{"formula": "PON", "sg": "Pmn21, No. 31", "xc": "r2SCAN", "V/N [Å³/atom]": 9.6}
{"formula": "Cr2Os3O10 (chromium osmium oxide)", "sg": "P42/mnm, No. 136", "xc": "r²SCAN+U", "maximum local magnetic moment [Bohr magnetons]": 2.36, "spontaneous magnetization [T]": 0.23, "magnitude of the spin polarization at the Fermi level [%]": 41}
{"formula": "KAsSeS", "sg": "Pm, No. 6", "xc": "rev-vdW-DF2", "V/N [Å³/atom]": 29.7}
{"formula": "Ir2NiSi (iridium nickel silicide)", "sg": "Pnma, No. 62", "xc": "r2SCAN", "net spin moment [μB/atom]": 0.00}
{"formula": "MgV2O4 (magnesium vanadium oxide)", "sg": "I41/a, No. 88", "case": "element: Li", "xc": "r²SCAN+U", "average Li binding energy at interstitial sites [eV/atom]": 1.52, "average Li intercalation voltage [V]": 1.52, "volume expansion upon Li insertion [%]": -1.1, "energy above competing phases after full Li insertion [meV per atom]": -10, "max. Li insertion strain (fully filled) [%]": 1.2}
{"formula": "Sc-Os-Tl-Ga compound Sc4Os2TlGa", "sg": "I4/mmm, No. 139", "xc": "r2SCAN", "V/N [Å³/atom]": 18.7}
{"formula": "NaRhGeO4", "sg": "P4122, No. 91", "xc": "r2SCAN", "net spin moment [μB/atom]": 0.00}
{"formula": "Tb2TeO6", "sg": "P312, No. 149", "xc": "r2SCAN", "formation energy from the elements [eV/atom]": -2.67}
{"formula": "SrCa2FeTe4Cl", "sg": "I4/mcm", "xc": "PBE", "V/N [Å³/atom]": 30.0}
{"formula": "Cs2PdI6 (cesium palladium iodide)", "sg": "I4/mmm, No. 139", "xc": "HSE06, on r²SCAN+rVV10's cells", "pressure derivative of the HSE06 energy gap [meV per GPa]": -306.2, "derivative of the HSE06 energy gap with respect to the logarithm of the volume [eV]": 4.79}
{"formula": "Na2ZnSe2 (sodium zinc selenide)", "sg": "Ibam, No. 72", "xc": "r2SCAN", "K0 [GPa]": 30}
{"formula": "CsLiCdTe2", "sg": "I-4m2", "xc": "HSE06", "calculated electronic band gap [eV]": 2.42}
{"formula": "Cu2HgS2", "sg": "P21/c", "case": "no spin", "xc": "r2SCAN", "D_calc [g/cc]": 6.49, "crystal binding energy relative to isolated atoms [eV/atom]": 3.05}
{"formula": "CsCo4S4 (cesium cobalt sulfide)", "sg": "Cmmm, No. 65", "xc": "r2SCAN", "formation energy from the elements [eV/atom]": -0.61}
{"formula": "Mg3NF3", "sg": "Pm-3m, No. 221", "lab value": "volume = 10.71 Å³/atom (diffraction)", "xc": "r²SCAN+rVV10", "V/N [Å³/atom]": 10.5}
{"formula": "Ca-Cu compound CaCu2", "sg": "Imma, No. 74", "xc": "PBEsol", "calculated electronic band gap [eV]": 0.00}
{"formula": "Ag2MoCl6 (silver molybdenum chloride)", "sg": "R-3, No. 148", "xc": "r²SCAN+U+rVV10", "maximum local magnetic moment [Bohr magnetons]": 1.49, "spontaneous magnetization [T]": 0.11, "energy of the lowest non-ferromagnetic order relative to the ferromagnetic state [meV per magnetic atom]": 1}
{"formula": "MgNiO2 (magnesium nickel oxide)", "sg": "P4/mmm, No. 123", "xc": "r²SCAN+U+rVV10 fit to orders", "spin-wave bandwidth from exchange constants fitted to magnetic orderings [meV]": 134, "θCW (fit to energies of magnetic configurations) [K]": -535, "spin-wave speed c from a spin model fitted to the energies of magnetic orderings [km s⁻¹]": 47.6}
{"formula": "Li4Mg2Os2O9 (lithium magnesium osmium oxide)", "sg": "C2/m, No. 12", "xc": "r2SCAN", "D_calc [g/cc]": 6.02, "crystal binding energy relative to isolated atoms [eV/atom]": 4.96}
{"formula": "Zr6IrPb", "sg": "Pm-3", "xc": "r2SCAN", "V/N [Å³/atom]": 21.2}
{"formula": "FeBe5", "sg": "F-43m", "case": "no spin", "xc": "PBE", "V/N [Å³/atom]": 8.2}
{"formula": "LaScSbF", "sg": "I4/mmm, No. 139", "xc": "r²SCAN+rVV10", "D_calc [g/cc]": 5.99, "crystal binding energy relative to isolated atoms [eV/atom]": 5.26, "density of states at the Fermi level [per eV per atom]": 0.384}
{"formula": "Sm-Rh-Cd compound Sm2RhCd", "sg": "Fm-3m, No. 225", "xc": "PBE", "remark": "4f moments left out", "net spin moment [μB/atom]": 0.00}
{"formula": "ZnV2O6 (zinc vanadium oxide)", "sg": "P-1, No. 2", "lab value": "ZnV2O6 (C2): density = 4350 kg/m³, or 4.35 g/cm³", "xc": "r2SCAN", "D_calc [g/cc]": 1.99, "formation energy with respect to competing phases [meV per atom]": 25, "crystal binding energy relative to isolated atoms [eV/atom]": 5.40}